Simulation summary

WTaS$_3$Se (P3m1) was studied in PBE+D3(BJ), where its lattice constant a equals 3.259 Å, its lattice constant c equals 12.18 Å, its density equals 8.003 g/cm³ and its mean distance to the nearest neighbour equals 2.458 Å.
Ga2Al2N3As (P3m1) (-1% uniaxial strain along [11-20]) was studied in GGA-PBE, where its density of states within about 0.2 eV of the Fermi level equals 0.158 states/eV per atom, its energy relative to the unstrained cell equals 0.758 meV/atom and its uniaxial stress, positive in tension equals -1.556 GPa.
NiPtCoFe (Pmm2) (-1.6% [010] uniaxial strain) was studied in GGA-PBEsol, where its volume equals 11.9 Å³ per atom.
MoGeSi (P4/mmm) (biaxial ε$_∥$ = +1.5%, (001) plane) was studied in MACE-MPA-0 (machine-learned potential), where its energy relative to the unstrained cell equals 8.629 meV/atom and its mean in-plane stress, positive in tension equals 6.061 GPa.
PdNiGeSi (Pm) was studied in GGA-PBE, where its density of states within about 0.2 eV of the Fermi level equals 0.304 states/eV per atom.
Zn$_4$SeTe$_3$ (R3m) (-1.5% [0001] uniaxial strain) was studied in PET-MAD-S 1.6 (machine-learned potential), where its volume equals 26.8 Å³ per atom.
Within RPBE, Al$_2$NiRh (P4/mmm) (biaxial ε$_∥$ = -1.2%, (001) plane) is found to have a volume of 13.1 Å³ per atom.
Within PBE+U, Fe$_3$YCa$_2$O$_8$ (P4/mmm) is found to have a volume of 12.5 Å³ per atom.
Within DFT-LDA, an atomically thin sheet of SnSiS$_2$Se$_2$ (both in-plane lattice constants changed by +1.5%) is found to have an energy relative to the unstrained cell of 5.470 meV/atom and a mean in-plane stress, positive in tension of 1.535 N/m.
Within PET-OMat-S (machine-learned potential), CdCoSb$_2$S$_2$ (Pm) (biaxial ε$_∥$ = -3%, (001) plane) is found to have an energy relative to the unstrained cell of 15.81 meV/atom and a mean in-plane stress, positive in tension of -3.977 GPa.
Fe$_2$SiSn$_2$ (Cmce) was studied in GGA-PBE, where its largest spin moment on one atom equals 1.960 μB.
Experimentally, TiBaO3 (Amm2) has a refractive index of 2.395 (orthorhombic, at 589 nm, least principal value). Experimentally, TiBaO3 (tetragonal perovskite, P4mm) has an electronic permittivity of 5.3 (single crystal, ellipsometry). Within GGA-PBE, orthorhombic perovskite TiBaO$_3$ is found to have a mean electronic relative permittivity of 5.934 and a long-wavelength refractive index (mean over directions) of 2.436.